{"compound": "Pd3Rh3SbBi5", "space_group": "Cm, No. 8", "system": "-1.2% [010] uniaxial strain", "method": "GGA-PBE", "electronic DOS in a window of about ±0.4 eV centered on the Fermi energy [states/eV per atom]": 0.587, "strain energy Es [meV atom⁻¹]": 0.778, "uniaxial stress (tension positive) [GPa]": -0.753}
{"compound": "Al2S2Te", "space_group": "I4_1md, No. 109", "system": "at the lattice parameters of Ga2S2Te", "method": "r²SCAN", "directionally averaged hole effective mass (harmonic mean) [m0]": 1.767}
{"compound": "Sn2Ag3Cu3", "space_group": "Pmm2, No. 25", "system": "(001) plane strained biaxially by +2%", "method": "GGA-PBEsol", "lattice parameter a [Å]": 4.564, "lattice constant b [Å]": 5.925, "unit-cell edge length c [Å]": 4.847, "mass density [g/cm³]": 9.523, "mean distance to the closest neighbouring atom [Å]": 2.757, "minimum distance from Ag to its nearest neighbors [Å]": 2.778}
{"compound": "MgPb", "space_group": "R-3m", "method": "optB86b-vdW", "electronic DOS in a window of about ±0.2 eV centered on the Fermi energy [states/eV per atom]": 0.316, "average Fermi velocity [10⁵ m/s]": 11.62}
{"compound": "AlGaNP", "space_group": "P3m1, No. 156", "method": "GGA-PBE", "compression modulus [GPa]": 109}
{"compound": "Nb3TiSi2C6", "space_group": "P3m1, No. 156", "method": "PET-OMAD-S (machine-learned potential)", "formation energy per atom [eV/atom]": 0.0}
{"compound": "Ag2SrSi2", "space_group": "I4/mmm, No. 139", "system": "(001) plane strained biaxially by +2%", "method": "GGA-PBEsol", "lattice parameter a [Å]": 4.427, "unit-cell edge length c [Å]": 10.19, "mass density [g/cm³]": 5.979, "mean distance to the closest neighbouring atom [Å]": 2.646, "minimum distance from Sr to its nearest neighbors [Å]": 3.341, "longest center-to-vertex distance in the Sr coordination polyhedron [Å]": 3.375, "measured": "unstrained Ag2SrSi2 (I4/mmm): a = 4.383, c = 10.464 Å (X-ray powder diffraction); unstrained Ag2SrSi2 (ThCr2Si2 type, I4/mmm): density 5.94 g/cm³ (X-ray density, X-ray diffraction)"}
{"compound": "Zr3Hf3SiC2N3", "space_group": "Cm, No. 8", "system": "+1.6% biaxial (001) strain at constant perpendicular cell length", "method": "LDA", "electronic DOS in a window of about ±0.4 eV centered on the Fermi energy [states/eV per atom]": 0.287}
{"compound": "Ni3TeO6", "space_group": "R3", "system": "+2% biaxial strain in the (0001) plane", "method": "GGA-PBE", "net spin moment [Bohr magnetons per atom]": 0.2}
{"compound": "Fe2CoPd", "space_group": "P4/mmm", "system": "-3.6% biaxial strain in the (001) plane", "method": "GGA-PBE", "lattice parameter a [Å]": 2.644, "unit-cell edge length c [Å]": 7.079, "mass density [g/cm³]": 9.298, "mean distance to the closest neighbouring atom [Å]": 2.504, "minimum distance from Fe to its nearest neighbors [Å]": 2.458, "longest center-to-vertex distance in the Fe coordination polyhedron [Å]": 3.191}
{"compound": "NaK2Cl3", "space_group": "P-3m1, No. 164", "method": "GGA-PBE", "remark": "without LO-TO splitting", "highest-frequency Γ mode without LO–TO splitting [cm^-1]": 197}
{"compound": "PbRbI2Br", "space_group": "Pmmm, No. 47", "system": "at 8 GPa", "method": "GGA-PBEsol", "directionally averaged hole effective mass (harmonic mean) [m0]": 0.187}
{"compound": "Sc2CF2", "space_group": "P-3m1, No. 164", "method": "r²SCAN", "remark": "doubtful", "directionally averaged hole effective mass (harmonic mean) [m0]": 1.098}
{"compound": "In2Sb2AlP5", "space_group": "Cm", "method": "SevenNet-l3i5 (machine-learned potential)", "remark": "doubtful: it relaxed to a cell whose proportions differ from the given one's by over 8%", "average volume per atom [Å3/atom]": 26}
{"compound": "W4GeSi7", "space_group": "Pm", "system": "-1.6% biaxial strain in the (001) plane", "method": "GGA-PBEsol", "electronic DOS in a window of about ±0.4 eV centered on the Fermi energy [states/eV per atom]": 0.139}
{"compound": "SnAl2CaO6", "space_group": "R32, No. 155", "system": "at 7.5 GPa", "method": "SevenNet-0 (machine-learned potential)", "average volume per atom [Å3/atom]": 10}